## orthorhombic BaGa$_{2}$B$_{2}$O$_{7}$ in Cmcm, #63
GW (G₀W₀@r2SCAN) results
theoretical widest gap near the Fermi level: 6.732 eV
theoretical gap between filled and empty levels: 6.732 eV

## monoclinic ordered Ga$_{0.25}$Al$_{0.75}$Sb in Pm, #6, neutral vacancy on the Al sublattice (V$_{Al}$) (site 1 of 3), cell size N$_{atoms}$ = 32
HSE06 results
theoretical widest gap near the Fermi level: 0.847 eV
theoretical gap between filled and empty levels: 0.000 eV

## monoclinic Tl$_{2}$CuAsO$_{4}$ in P2$_{1}$, #4, F incorporated on the O sublattice (F$_{O}$) (site 1 of 4), 12.5% F substitution
r2SCAN results
theoretical widest gap near the Fermi level: 1.913 eV
theoretical gap between filled and empty levels: 0.000 eV

## La2MoO6 in I41/acd
HSE06 results
theoretical widest gap near the Fermi level: 3.998 eV
theoretical gap between filled and empty levels: 3.998 eV
measured: optical gap = 3.65 eV (at an unstated temperature, by reflection spectroscopy, on a powder)

## YCuS2 in P212121, N substituting for S (site 1 of 2), 1 in 16
r2SCAN+D3(BJ) results
remark: doubtful: the moment doesn't fit the electron count, so bands are partly filled on this k-mesh
theoretical widest gap near the Fermi level: 1.373 eV
theoretical gap between filled and empty levels: 0.000 eV

## InAlPSb in Cc, Te substituting for Sb, 1 in 8
SCAN results
theoretical widest gap near the Fermi level: 1.156 eV
theoretical gap between filled and empty levels: 0.000 eV

## orthorhombic Si$_{15}$C in Cmm2, #35
HSE06 results
theoretical widest gap near the Fermi level: 0.950 eV
theoretical gap between filled and empty levels: 0.950 eV

## orthorhombic SiO$_{2}$ in Cmc2$_{1}$, #36
HSE06 results
theoretical widest gap near the Fermi level: 7.301 eV
theoretical gap between filled and empty levels: 7.301 eV
measured: SiO2 (amorphous, fused silica): band gap = 9.0 eV (298 K)

## La2NiPtO6 in C2/m, Al substituting for Ni, 1 in 4
HSE06 results
remark: not the ground state
theoretical widest gap near the Fermi level: 2.236 eV
net spin moment of the cell: 5 μB
largest spin moment on one atom: 1.707 μB

## rhombohedral Cd$_{2}$Zn$_{5}$S$_{5}$Se$_{2}$ in R3m, #160, Sb incorporated on the S sublattice (Sb$_{S}$) (site 4 of 5), 1 of 15 replaced
PBEsol results
remark: doubtful: the moment doesn't fit the electron count, so bands are partly filled on this k-mesh
theoretical widest gap near the Fermi level: 0.391 eV
theoretical gap between filled and empty levels: 0.000 eV

## monoclinic CuAsF$_{5}$ in C2/c, #15
HSE06+D3(BJ) results
remark: not the ground state; doubtful
theoretical widest gap near the Fermi level: 4.290 eV

## rhombohedral CsBiSTe in R3m, #160, neutral vacancy on the S sublattice (V$_{S}$), cell size N$_{atoms}$ = 28
r2SCAN0 results
remark: doubtful
theoretical widest gap near the Fermi level: 1.805 eV